- tetragonal chromium monoboride, uniaxially strained by -1% along [100]: CHGNet 0.3.0 (machine-learned potential) energy relative to the unstrained cell 0.381 meV/atom, uniaxial stress, positive in tension -1.332 GPa
- IrNiCu2Al4 (space group Pmmm): GGA-PBEsol (remark: doubtful: it includes the strain energy of another functional's geometry) formation energy -0.5 eV per atom
- Be5Hf (space group P6/mmm): LDA (VWN) density of states within about 0.2 eV of the Fermi level 0.235 states/eV per atom
- Cd5HgS3Te3 (space group P3m1), +1% biaxial strain in the (11-20) plane: GGA-PBE energy relative to the unstrained cell 0.906 meV/atom, mean in-plane stress, positive in tension 0.599 GPa
- ordered CdTe0.75Se0.25 (space group P-43m), -0.5% (111) biaxial strain: bond-order (force field) energy relative to the unstrained cell 0.390 meV/atom, mean in-plane stress, positive in tension -0.380 GPa
- Ge2SbAlTe5 (space group P3m1), under an applied pressure of 0.5 GPa: rev-vdW-DF2 change in volume -1.254 %
- Mn2SiO5 (space group Cmc2_1): PBE+U lattice constant a 14.45 Å, lattice constant b 4.568 Å, lattice constant c 5.218 Å
- AuIn (space group P3m1), -1% (0001) biaxial strain: PBE+D3 density of states within about 0.4 eV of the Fermi level 0.339 states/eV per atom
- cubic niobium mononitride: r2SCAN meta-GGA volume 11 Å³ per atom; vs observed: volume = 10.47 Å³/atom (diffraction)
- Fe2CoCu (space group P2/m): GGA-PBE shortest distance from Fe to its first shell of neighbours 2.524 Å, longest distance from Fe to its first shell of neighbours 2.547 Å
- CoCu (space group R-3m): MEAM (force field) (remark: without LO-TO splitting) highest zone-center phonon 231 cm⁻¹
- BaGaGeH (space group P3m1): GGA-PBEsol density 5.704 g/cm³, lattice constant a 4.306 Å, lattice constant c 5.088 Å; vs observed: a = 4.334, c = 5.189 Å (diffraction)
- face-centered cubic ruthenium metal: GGA-PBEsol density of states within about 0.2 eV of the Fermi level 1.043 states/eV per atom, mean Fermi velocity 6.964 10⁵ m/s, shear modulus (Hill average) 208.4 GPa, Young's modulus (Hill average) 520.1 GPa, elastic constant C11 526.3 GPa, elastic constant C12 252.1 GPa; vs observed: Ru (P63/mmc): Young's modulus = 430 GPa; Ru (hcp, P63/mmc): shear modulus = 173 GPa
- Cu3Au-type Pt3Sn: RPBE+SOC computed band gap 0.0 eV
- titanium(III) chloride, two-dimensional (2D) nanosheet: GGA-PBEsol largest spin moment on one atom 0.820 μB
- ScPb2SbO6 (space group P4/mmm), +1.2% (100) biaxial strain: GGA-PBE volume 14 Å³ per atom
- TaPd3 (space group Pm-3m): rev-vdW-DF2 bulk modulus 219 GPa
- rutile-type zirconium dioxide: SevenNet-l3i5 (machine-learned potential) energy relative to the P42/nmc structure 14.60 meV/atom
- indigane (space group P-3m1), under an applied pressure of 12 GPa: GGA-PBEsol lattice constant a 3.404 Å, lattice constant c 3.657 Å, density 5.331 g/cm³, mean distance to the nearest neighbour 1.935 Å, mean distance from the H site to its first shell of neighbours 2.175 Å
- MoSnS4, sheet: GGA-PBE work function 5.8 eV
- TiMoCN (space group R3m): SevenNet-l3i5 (machine-learned potential) (remark: without LO-TO splitting) highest zone-center phonon 731 cm⁻¹
- LaAsTe3 (space group P2_1/m): MACE-MPA-0 (machine-learned potential) (remark: doubtful: it relaxed to a cell whose proportions differ from the given one's by over 8%) volume 31 Å³ per atom
- potassium hydride (space group Fm-3m): PBE+D3 static dielectric constant 8
- CsTlHBr (space group P4mm): r2SCAN meta-GGA (remark: doubtful: it includes the strain energy of another functional's geometry) formation energy -0.7 eV per atom